Calculated properties

BaRuIrGe2 [I-4m2] by revTPSS → volume 20.3 Å³ per atom
Rb2AcBiS4 [P2/m], pressurized to 2 GPa by GGA-PBEsol → volume 28.6 Å³ per atom
KNO3 [R3m] by r²SCAN → volume 14.9 Å³ per atom [observed: volume 15.04 Å³/atom (123 K, diffraction)]
Zr$_{2}$NbC$_{2}$ [C2/c] by GGA-PBEsol → volume 14.5 Å³ per atom
NaIrS$_{2}$ [P$\bar{3}$m1] by PET-OMAD-S (machine-learned potential) → volume 17.8 Å³ per atom
Ba$_{2}$CuIn [Fm$\bar{3}$m] by SCAN+rVV10 → volume 34.2 Å³ per atom
Au$_{3}$Mn$_{2}$ [I4/mmm] by HSE12 (remark: not the ground state) → volume 17.2 Å³ per atom
rhombohedral perovskite KNbO$_{3}$, biaxial ε$_{∥}$ = +1.6%, (11$\bar{2}$0) plane by r²SCAN → volume 13.3 Å³ per atom [observed: unstrained KNbO3 (P4mm): volume 12.98 Å³/atom (diffraction)]
NiRh$_{2}$Zn$_{3}$ [P4/mmm] by HSE → volume 12.9 Å³ per atom
Cu$_{2}$ZrSe$_{3}$ [C2/m] by SG4 → volume 20.3 Å³ per atom
NaBaHgAs [F-43m] by r²SCAN+D3(BJ) → volume 28.7 Å³ per atom
ordered Sn$_{0.25}$Ge$_{0.75}$O [P1], biaxial ε$_{∥}$ = +0.75%, (001) plane by r²SCAN+rVV10 → volume 16.6 Å³ per atom
LaPdZnGa$_{2}$ [I$\bar{4}$m2] by GGA-PBEsol → volume 19.1 Å³ per atom
LaMo$_{2}$Si$_{2}$C [P4/mmm], uniaxial [110] strain of +2.4% by vdW-DF-cx → volume 16.3 Å³ per atom
ordered GaSb$_{0.5}$P$_{0.5}$ [P$\bar{4}$m2] by r²SCAN → volume 24.3 Å³ per atom
HfZrCS [P-6m2] by DFT-LDA → volume 14.4 Å³ per atom
NaBC [P6$_{3}$/mmc] by TM → volume 9.4 Å³ per atom
AgHg$_{2}$GaSe$_{2}$S$_{2}$ [Cm] by PET-MAD-S 1.6 (machine-learned potential) → volume 25.6 Å³ per atom
LaPdSi [P6$_{3}$/mmc] by GGA-PBEsol → volume 21.8 Å³ per atom
Ti$_{2}$N [P6$_{3}$/mmc] by GGA-PBEsol → volume 12.2 Å³ per atom [observed: Ti2N (I41/amd): volume 12.58 Å³/atom (diffraction)]
Pb2SnGeAs4 [I-4] by DFT-LDA → volume 25.9 Å³ per atom
BaFe$_{2}$O$_{6}$ [P$\bar{3}$1m] by HSE (remark: not the ground state) → volume 13.3 Å³ per atom
Ba$_{4}$BiAsO$_{8}$ [Cmmm] by r²SCAN → volume 16.7 Å³ per atom
SrCaNI [P$\bar{3}$m1], biaxial ε$_{∥}$ = -1.5%, (0001) plane by AM05 → volume 23.9 Å³ per atom
ZrSi$_{2}$O$_{6}$ [P$\bar{3}$1m] by DFT-LDA → volume 9.2 Å³ per atom
Zr$_{2}$CB [Pmma] by GGA-PBEsol → volume 13.5 Å³ per atom
CrNi$_{2}$Pd [P4/mmm] by GGA-PBEsol → volume 11.9 Å³ per atom
Hg2Zn3Se4Te [R3m], +0.5% biaxial strain in the (0001) plane by SevenNet-l3i5+D3(BJ) (machine-learned potential) → volume 26.6 Å³ per atom
Pt$_{2}$AuZn$_{3}$ [P4/mmm] by HSE → volume 14.9 Å³ per atom
BaPt$_{3}$ [R$\bar{3}$m], uniaxial [11$\bar{2}$0] strain of -4.5% by r²SCAN → volume 23.9 Å³ per atom
LaCeNi$_{2}$O$_{6}$ [R32] by PET-OMat-S (machine-learned potential) → volume 11.7 Å³ per atom
La$_{3}$Zn$_{2}$Si [P4/mmm] by r²SCAN → volume 26.2 Å³ per atom